Computed values

α-BeBr2 by r2SCAN+D3(BJ) → a 5.512 Å, length of lattice vector b 10.40 Å, c-axis length 5.526 Å [observed: a = 5.569, b = 10.405, c = 5.543 Å (diffraction, on the paper's own axes)]
ZnSe in #119, Bi_Se, -1% (001) epitaxial strain, dopant fraction 1/16 by DFT-PBE → a 4.012 Å, c-axis length 5.877 Å, avg. dopant–NN distance (4 neighbors) 2.640 Å, relative change in mean atomic volume 1.557 %
GaAlAsBi in #160 by DFT (LDA) → a 4.206 Å, c-axis length 20.71 Å, ρ_calc 5.974 g/cm³, average nearest-neighbor distance 2.514 Å, shortest interatomic distance 2.440 Å
TiVSi4 in #38 by DFT-PBEsol → a 3.550 Å, length of lattice vector b 3.453 Å, c-axis length 13.01 Å, ρ_calc 4.397 g/cm³, average nearest-neighbor distance 2.467 Å, shortest interatomic distance 2.388 Å
FeCoB2 in Pmn21 by DFT-PBEsol → a 2.983 Å, length of lattice vector b 5.218 Å, c-axis length 3.920 Å
beta-PbO in Pbcm by r2SCAN+rVV10 → a 5.930 Å, length of lattice vector b 5.509 Å, c-axis length 4.706 Å, ρ_calc 9.644 g/cm³, average nearest-neighbor distance 2.226 Å, mean interlayer spacing ⟨d⟩ 5.930 Å [observed: a = 5.891, b = 5.489, c = 4.775 Å (diffraction, on the paper's own axes), density 9.64 g/cm³ (yellow, orthorhombic (massicot), 303 K, X-ray)]
Ni4As3Se5 in #146, Al_Ni (next to 3 As and 3 Se), on 1 of 8 sublattice sites by DFT-PBEsol → a 8.267 Å, c-axis length 10.14 Å, avg. dopant–NN distance (6 neighbors) 2.541 Å, relative change in mean atomic volume 2.716 %
In2AlP2As in P3m1, S substituting for P (next to 1 Al and 3 In), 1 in 8 by DFT-PBE → a 4.173 Å, c-axis length 10.20 Å, avg. dopant–NN distance (4 neighbors) 2.601 Å
Si4Sn3Ge in #215, Sb_Sn, 16.7% Sb substitution by DFT-r2SCAN → a 5.911 Å, avg. dopant–NN distance (4 neighbors) 2.639 Å, relative change in mean atomic volume 0.617 %
Mo4S5SeTe2 in #156 by rev-vdW-DF2 → a 3.273 Å, c-axis length 25.67 Å
YNbO4 in P2/c, N substituting for O (4-fold site), 1 in 16 by DFT-PBE → a 5.100 Å, length of lattice vector b 5.500 Å, c-axis length 5.400 Å, average nearest-neighbor distance at the doped site 1.984 Å, relative change in mean atomic volume 0.708 %
TlPbI3 in #63 by DFT-PBE → a 4.695 Å, length of lattice vector b 15.50 Å, c-axis length 11.99 Å, ρ_calc 6.033 g/cm³, average nearest-neighbor distance 3.309 Å, mean bond length at the Tl site for 8-fold coordination 3.744 Å [observed: a = 4.625, b = 14.885, c = 11.857 Å (diffraction, on the paper's own axes), density 6.6 g/cm³ (measured density)]